DFT (r2SCAN) gives YInO₃ (Pnma) a G of 63 GPa and a modulus of elasticity of 169 GPa.

DFT (r2SCAN) predicts that CuPt-ordered GaAlAs₂ has a G of 46 GPa and a modulus of elasticity of 115 GPa.

r2SCAN+rVV10 predicts that ZnSnSbP (Cc) has a G of 34 GPa and a modulus of elasticity of 87 GPa.

DFT (r2SCAN) gives CrB₂ (R3̄m) a G of 251 GPa and a modulus of elasticity of 580 GPa. When CrB2 (P6/mmm) is measured, the shear modulus is 175 GPa (single crystal, 300 K, rectangular parallelepiped resonance) and the Young's modulus is 422.5 GPa (single crystal, 300 K, rectangular parallelepiped resonance).

DFT (r2SCAN) predicts that TbRh₂Ge₂ (I4/mmm) has a G of 72.4 GPa and a modulus of elasticity of 187 GPa.

DFT (r2SCAN) predicts that MgTi₄N₅ (C2/m) has a G of 197 GPa and a modulus of elasticity of 475 GPa.

DFT (r2SCAN) predicts that chalcopyrite BeGeP₂ has a G of 71 GPa and a modulus of elasticity of 169 GPa.

DFT (r2SCAN) predicts that stannite Cu2ZnGeS4 (I-42m) has a G of 37 GPa and a modulus of elasticity of 97 GPa.

DFT (r2SCAN) predicts that Ba3Nb5O15 (P4/mbm) has a G of 99 GPa and a modulus of elasticity of 249 GPa.

DFT (r2SCAN) predicts that rhombohedral PrNiO₃ has a G of 89 GPa and a modulus of elasticity of 231 GPa.

r2SCAN+U predicts that AgCoF₅ (C2/c) has a G of 21 GPa and a modulus of elasticity of 52 GPa.

DFT (r2SCAN) gives TiWP₂ (P3̄m1) a G of 129 GPa and a modulus of elasticity of 315 GPa.

r2SCAN+U predicts that Pb₈Ti₈O₂₃ (Pm) has a G of 37 GPa and a modulus of elasticity of 93 GPa.

r2SCAN+rVV10 predicts that LaN₂ (C2/c) has a G of 47 GPa and a modulus of elasticity of 124 GPa.

DFT (r2SCAN) gives HfNb2C2 (C2/c) a G of 115 GPa and a modulus of elasticity of 292 GPa.

DFT (r2SCAN) predicts that Na₂Al₂TeS₃ (Fmm2) has a G of 15 GPa and a modulus of elasticity of 37 GPa.

r2SCAN+rVV10 gives SrPd₅ (P6/mmm) a G of 53 GPa and a modulus of elasticity of 140 GPa.

DFT (r2SCAN) predicts that Sc₂BeSi (P2₁/m) has a G of 63.7 GPa and a modulus of elasticity of 155 GPa.

DFT (r2SCAN) gives MgC₂ (P4₂/mnm) a G of 29 GPa and a modulus of elasticity of 78 GPa.

r2SCAN+U predicts that Ag5Cr2F12 (C2/m) has a G of 12 GPa and a modulus of elasticity of 34 GPa.

DFT (r2SCAN) predicts that Sr(H2PO2)2 (C2/c) has a G of 11 GPa and a modulus of elasticity of 28 GPa.

DFT (r2SCAN) predicts that CaPtSi (Pnma) has a G of 42 GPa and a modulus of elasticity of 112 GPa.

r2SCAN+U gives CaV₃O₆ (P2₁/c) a G of 87 GPa and a modulus of elasticity of 222 GPa.

DFT (r2SCAN) gives ScSbTe₃ (R3m) a G of 17 GPa and a modulus of elasticity of 41 GPa.